First-principles data

At the r2SCAN meta-GGA level, Cd2Si2AsP3 (space group C2) shows a volume of 22 Å³/atom.
At the r²SCAN+rVV10 level, CsAlTe2 (space group #12) shows a volume of 40 Å³/atom.
At the r²SCAN+rVV10 level, π-germanium monosulfide shows a volume of 21 Å³/atom. Experiment gives GeS (Pnma) a volume of 20.48 Å³/atom (diffraction).
At the r²SCAN+U level, BaV10O15 (space group #64) shows a volume of 11 Å³/atom. When it is measured, the volume is 10.47 Å³/atom (diffraction).
At the r2SCAN meta-GGA level, SrNd2Ga2O7 (space group #9) shows a volume of 12 Å³/atom.
At the r2SCAN meta-GGA level, AlRhF6 (space group #225) shows a volume of 13 Å³/atom.
According to r2SCAN meta-GGA, Rb2CuP (space group #62) has a volume of 32 Å³/atom.
At the r2SCAN meta-GGA level, V4AlSi2As5 (space group Cmm2) shows a volume of 15 Å³/atom.
At the r2SCAN meta-GGA level, Ba3MgAu5 (space group #59) shows a volume of 29 Å³/atom.
At the r2SCAN meta-GGA level, Mg3MoN4 (space group Pmn21) shows a volume of 13 Å³/atom.
According to HSE06 hybrid DFT, SnGe2O6 (space group #136) has a volume of 10 Å³/atom.
According to r2SCAN meta-GGA, B9C2N9 (space group R3m) has a volume of 6 Å³/atom.
At the r2SCAN meta-GGA level, Pd7S2 (space group #115) (NSP calculation) shows a volume of 16 Å³/atom.
At the r2SCAN meta-GGA level, VW11Pb (space group I4/mmm) shows a volume of 17 Å³/atom.
At the r2SCAN meta-GGA level, Cd2SbBr2 (space group #14) shows a volume of 32 Å³/atom.
At the r²SCAN+rVV10 level, CaHf2SnS6 (space group #26) shows a volume of 23 Å³/atom.